ZrHfC2 [P4/mmm] | SCAN (remark: doubtful: it includes the strain energy of another functional's geometry) | E_f -1.07 eV/atom
CdSi2 [P-3m1] | PET-OMat-S (machine-learned potential) | atomic volume 20.4 Å^3/atom
CdBeSSe [P3m1], -0.75% equibiaxial strain in (0001) | PBE0@PBE | theoretical VBM–CBM gap 2.59 eV
rocksalt zirconium(III) nitride, -0.75% equibiaxial strain in (001) | PBEsol | DOS near EF (about ±0.2 eV) 0.320 states/eV per atom | ⟨vF⟩ 10.47 10⁵ m/s | unscreened plasma energy averaged over polarisation directions 8.979 eV | in-plane Drude plasma frequency 9.011 eV | unscreened plasma frequency along c 8.914 eV | ⟨ρλ⟩ (orientational average) 6.572 10⁻¹⁶ Ω m²; vs measured: ZrN (Fm-3m): plasma energy 7.35 eV (film, 295 K, Drude-Lorentz fit to published optical spectra), plasma energy 7.66 eV (film, 295 K, Drude-Lorentz fit to published optical spectra)
alpha-scandium, under uniaxial strain of -1.5% in the [0001] direction | PBEsol | resistivity ρ at 300 K 38.1 uOhm cm; vs measured: unstrained Sc (P63/mmc): resistivity 61 μΩ cm (295 K)
rhombohedral elemental antimony [R-3m], at p = 2 GPa | PBEsol | bulk modulus B0 56 GPa; vs measured: Sb (R-3m) at ambient pressure: bulk modulus 38.3 GPa (298 K, isothermal)
alpha-diplatinum silicide, +3% equibiaxial strain in (001) | PET-MAD-S 1.6 (machine-learned potential) | atomic volume 15.9 Å^3/atom; vs measured: unstrained Pt2Si (I4/mmm): volume 15.49 Å³/atom (diffraction)
Mo2TiNb [Cmmm] | PBE | atomic volume 16.4 Å^3/atom
Mo2Zr [Fd-3m], fixed ZrZn2 cell | r2SCAN | theoretical VBM–CBM gap 0.00 eV; vs measured: unstrained Mo2Zr (Laves, Fd-3m): band gap 0 eV (a metal, no gap)
Ru2LaGe2 [I4/mmm] | r2SCAN | atomic volume 18.8 Å^3/atom
B2 AuZn [Pm-3m] | WC | theoretical VBM–CBM gap 0.00 eV; vs measured: band gap 0 eV (CsCl type, a metal, no gap)
Sc2SN [P4/mmm] | PBEsol | Debye temperature from elastic wave velocities 695.5 K